Computed values

When a 2D sheet of TaWS2Se2 is calculated with DFT-PBE (remark: doubtful), the vacuum work function is 5.53 eV.
When ordered RbTa0.5Nb0.5O3 [P4/mmm] is calculated with MACE-MPA-0 (machine-learned potential), the lowest q = 0 optical phonon frequency ν_opt (minus sign if imaginary) is -242.6 1/cm.
We ran DFT-PBE on ordered CdS0.6Se0.2Te0.2 [Imm2] (at 4 gigapascals) and found that its average volume per atom is 26.7 A^3/atom.
We ran DFT-PBEsol on SrPbGe2O6 [P4/mmm] ([001] axis strained uniaxially by +0.75%) and found that its unit cell dimension a is 5.390 Å, its c is 3.853 Å, its density ρ is 7.952 g/cm^3, its mean NN distance is 2.067 Å, its shortest Sr nearest-neighbour distance is 2.689 Å and its maximum distance from Sr to its first-shell neighbors is 2.695 Å.
When In4Ga3P6As [Cm] is calculated with r²SCAN+D3(BJ), the theoretical band-gap energy is 1.21 eV.
We ran PET-OMat-S (machine-learned potential) on MnRhSb6 [C2/m] and found that its bulk modulus B is 60 GPa.
We ran DFT (LDA) on a 2D sheet of SbP (biaxially strained in plane by +3%) and found that its theoretical minimum direct band gap is 0.432 eV.
We ran DFT-PBE on BaSrHf2O6 [Cmmm] (remark: without LO-TO splitting) and found that its maximum zone-center phonon frequency (no LO-TO splitting) is 763 1/cm.
We ran PBE+D3(BJ) on TaNbS4 [P-6m2] and found that its mean density of states in a window of roughly ±0.2 eV centred on E_F is 0.809 states/eV per atom.
We ran DFT (LDA) on ordered GaP0.5Sb0.5 [P4/mmm] and found that its mean density of states in a window of roughly ±0.2 eV centred on E_F is 0.521 states/eV per atom and its ⟨v_F⟩ is 8.450 10⁵ m/s.
We ran MACE-MPA-0 (machine-learned potential) on TiVWGe6 [P2] and found that its formation energy is -0.19 eV per atom.
We ran PET-OMat-S (machine-learned potential) on ordered Hg0.5Mg0.5Se [P3m1] and found that its formation energy is -0.71 eV per atom.
In experiments on Ni (Fm-3m), the C12 is 150 GPa (fcc, single crystal, 300 K), the C44 is 124.7 GPa (fcc), the ordered moment is 0.6 μB (fcc, for Ni, 0 K, neutron diffraction), the Poisson's ratio is 0.31 (fcc), the longitudinal speed of sound is 5.81 km/s (298 K) and the transverse speed of sound is 2.99 km/s (polycrystal, unmagnetized). We ran DFT-PBEsol on Ni [Fm-3m] and found that its C12 is 183.7 GPa, its C44 is 154.5 GPa, its highest spin moment of any atom is 0.659 μ_B, its Poisson's ratio (Voigt–Reuss–Hill average) is 0.291, its longitudinal wave velocity of the polycrystalline aggregate is 6.340 km s⁻¹ and its transverse acoustic velocity v_T in polycrystalline form is 3.443 km s⁻¹.
When SrMgGe [F-43m] (lattice fixed to that of CaMgGe) is calculated with DFT (LDA), the theoretical band-gap energy is 0.77 eV.
When AlB5N6 [P-62m] (at 0.5 gigapascals) is calculated with GFN1-xTB (tight binding), the average volume per atom is 9.9 A^3/atom.
Experimentally, MgSiN2 (Pna21) has a smallest direct gap of 6.35 eV (film, optical transmittance). We ran PBE+D3(BJ) on orthorhombic MgSiN2 ((010) plane strained biaxially by +1.2%) and found that its theoretical minimum direct band gap is 4.476 eV.
When MgTiO3 (R-3) is measured, the band gap is 3.7 eV (geikielite). When geikielite (MgTiO3) is calculated with mBJ, the theoretical minimum direct band gap is 4.571 eV.
When Sn3SSe2 [Fmmm] is calculated with DFT-PBEsol, the theoretical band-gap energy is 0.00 eV.
When rhombohedral BaTiO3 (+1.6% uniaxial deformation along [0001], cell otherwise fixed) is calculated with DFT-PBE (remark: doubtful), the directional harmonic mean hole mass ⟨1/m_h*⟩⁻¹ is 1.953 mₑ.
When Ba2La2MnO6 [I4/mmm] is calculated with DFT (r2SCAN), the highest spin moment of any atom is 3.942 μ_B.
When anti-K2NiF4-type Ca4P2O is calculated with PBEsol+D4+SOC, the average volume per atom is 20.8 A^3/atom.
As measured, unstrained Mg2GeO4 (Fd-3m) has a volume of 10.01 Å³/atom (diffraction). When Mg2GeO4 [P-3m1] ([11-20] axis strained uniaxially by -0.8%) is calculated with DFT (r2SCAN), the average volume per atom is 10.9 A^3/atom.
When anti-CdI2-type W2C ((0001) plane strained biaxially by +1.6%) is calculated with DFT-PBEsol, the average volume per atom is 12.5 A^3/atom.
We ran DFT-PBEsol on ordered Ge1.5Si1.5N4 [P-6] ((0001) plane strained biaxially by -1.2%) and found that its average volume per atom is 11.2 A^3/atom.